{"formula": "Ca₂ScGaO₅", "sg": "No. 62", "xc": "HSE", "volume per atom [Å³/atom]": 13}
{"formula": "NaCa14B5N15", "sg": "P4/m", "case": "neutral N vacancy", "xc": "r²SCAN", "vacancy-induced change in total magnetic moment [Bohr magnetons]": -0.89}
{"formula": "ScCuAl₂", "sg": "No. 225", "xc": "r²SCAN", "volume per atom [Å³/atom]": 16}
{"formula": "Cu₄Ge₃O₈(AsO₄)", "sg": "No. 25", "xc": "r²SCAN", "K0 [GPa]": 43}
{"formula": "Cs₂AgAlF₆", "sg": "No. 225", "xc": "HSE", "theoretical Eg^dir [eV]": 5.72}
{"formula": "kesterite Cu2ZnSnSe4", "sg": "I-4", "xc": "r²SCAN", "ΔHf [eV/atom]": -0.5, "observed": "formation enthalpy = -392 kJ/mol (calorimetry of direct synthesis from the elements)"}
{"formula": "GeSi4P5", "sg": "P42/m", "xc": "HSE", "theoretical Eg^dir [eV]": 1.45}
{"formula": "TiVO4", "sg": "I-4", "xc": "r²SCAN+U", "ΔHf [eV/atom]": -2.9}
{"formula": "Gd2Si2O7", "sg": "P-1", "xc": "r²SCAN", "volume per atom [Å³/atom]": 12, "observed": "volume = 12.29 Å³/atom (diffraction)"}
{"formula": "K₉BaO(CN₂)₄F", "sg": "No. 3", "xc": "r²SCAN", "STH binding energy [eV]": 0.77, "self-trapped hole (STH) level above Ev [eV]": 1.78}
{"formula": "IrAsSe", "sg": "No. 31", "case": "(001) face", "xc": "r²SCAN+rVV10", "remark": "may be polar", "γ_surf [J/m2]": 1.8}
{"formula": "Ag2CdSnSe3S", "sg": "Cm", "case": "(11-2) surface", "xc": "r²SCAN+rVV10", "γ_surf [J/m2]": 0.5}
{"formula": "Sr3InGa3O6(AsO4)2", "sg": "P321", "xc": "GGA-PBEsol", "ρ_calc [g/cm3]": 5.05, "decomposition energy (negative if stable) [meV atom⁻¹]": 65}
{"formula": "Pt2ZnAl", "sg": "I4/mmm", "case": "(114) surface", "xc": "r²SCAN+rVV10", "vacuum work function [eV]": 4.5}
{"formula": "Cu₅Mg₉BeAl₅Te₂₀", "sg": "No. 82", "xc": "r²SCAN+rVV10", "theoretical band gap [eV]": 2.1}
{"formula": "In₂₃MoSe₃₀S₆", "sg": "No. 8", "xc": "r²SCAN+rVV10", "magnetic moment [Bohr magnetons per atom]": 0.0}